According to PBEsol, AgNi2Sb in No. 225 (lattice parameters set to Ni2CuSb values) (remark: without LO-TO splitting) has a maximum zone-center phonon frequency (no LO-TO splitting) of 248 cm^-1.
At the SOGGA11 level, TaAs in No. 109 (uniaxial strain ε = +1.5% along [001]) (remark: without LO-TO splitting) shows a maximum zone-center phonon frequency (no LO-TO splitting) of 239 cm^-1. As measured, unstrained TaAs (non-centrosymmetric body-centred tetragonal, I41md) has a highest zone-centre phonon of 260.9 cm⁻¹ (single crystal, 300 K, polarized Raman scattering).